Computed values

We ran DFT-PBE on infinite-layer CaCuO2 (pressurized to 20 GPa) and found that its V/N is 11 Å³/atom.
We ran AM05 on CaF2-type platinum dialuminide (pressurized to 4.5 GPa) and found that its V/N is 17 Å³/atom. Experiment gives PtAl2 (Fm-3m) at ambient pressure a volume of 17.20 Å³/atom (diffraction).
When B2 rhodium aluminide [Pm-3m] is calculated with CHGNet 0.3.0 (machine-learned potential), the V/N is 14 Å³/atom.
We ran DFT-PBEsol on In2PSb [R-3m] and found that its V/N is 24 Å³/atom.
When Cd1 Hg1 Te2 [R3m] is calculated with Stillinger-Weber (force field), the V/N is 34 Å³/atom.
When LaZn3 [Pm-3m] is calculated with DFT-r2SCAN, the V/N is 22 Å³/atom.
When N4 Sc1 Ti3 [Pm-3m] is calculated with DFT-PBEsol, the V/N is 10 Å³/atom.
When Cu3 Ga2 O6 Sc1 [C2/m] is calculated with PET-OMAD-S (machine-learned potential), the V/N is 11 Å³/atom.
When B2 ZrRu [Pm-3m] (-1.5% biaxial strain in the (001) plane) is calculated with DFT-PBE, the V/N is 17 Å³/atom. Experiment gives unstrained ZrRu (Pm-3m) a volume of 17.16 Å³/atom (diffraction).
When zincite (zinc oxide) (under uniaxial strain of +1.5% in the [0001] direction) is calculated with Tersoff (force field), the V/N is 12 Å³/atom. As measured, unstrained ZnO (P63mc) has a volume of 11.90 Å³/atom (293 K, diffraction).
We ran DFT-r2SCAN on C11b TaNi2 and found that its V/N is 13 Å³/atom. When it is measured, the volume is 13.11 Å³/atom (diffraction).
We ran revTPSS on LaZn [Pm-3m] and found that its V/N is 25 Å³/atom. In experiments on it, the volume is 26.37 Å³/atom (diffraction).
We ran PET-OMAD-S (machine-learned potential) on pyrite-type rhodium diselenide and found that its V/N is 18 Å³/atom. In the lab, it shows a volume of 17.84 Å³/atom (diffraction).
When CuAu-ordered InGaP2 (+3% (001) biaxial strain) is calculated with rev-vdW-DF2, the V/N is 24 Å³/atom.
We ran DFT-PBE on NiAs-type scandium monotelluride and found that its V/N is 26 Å³/atom.
We ran DFT-PBEsol on O1 S1 Sn1 [P2_13] and found that its V/N is 16 Å³/atom.
When calcium cyanamide [R-3m] is calculated with DFT-PBEsol, the V/N is 14 Å³/atom. As measured, it has a volume of 14.54 Å³/atom (diffraction).
We ran PET-OMat-S (machine-learned potential) on CaSiO3 [R-3c] and found that its V/N is 14 Å³/atom. As measured, CaSiO3 (P-1) has a volume of 13.26 Å³/atom (diffraction).
When rock-salt sodium bromide is calculated with SCAN, the V/N is 26 Å³/atom. In experiments on it, the volume is 26.65 Å³/atom (305 K, diffraction).
We ran DFT-r2SCAN on cuprite (cuprous oxide) (pressurized to 12 GPa) and found that its V/N is 12 Å³/atom. Experiment gives Cu2O (Pn-3m) at ambient pressure a volume of 12.96 Å³/atom (diffraction).
When C1 Ge2 Si1 [P-4m2] (-1.5% (001) biaxial strain) is calculated with PET-OMat-S (machine-learned potential), the V/N is 16 Å³/atom.
When rock-salt calcium sulfide (+1.6% (111) biaxial strain) is calculated with DFT-PBEsol, the V/N is 23 Å³/atom. Experimentally, unstrained CaS (Fm-3m) has a volume of 23.03 Å³/atom (diffraction).
When rock-salt titanium carbide is calculated with DFT-PBEsol, the V/N is 10 Å³/atom. Measurements on it find a volume of 10.13 Å³/atom (diffraction).
We ran DFT-PBEsol on Al2 P1 Sb1 [P-4m2] (pressurized to 4 GPa) and found that its V/N is 23 Å³/atom.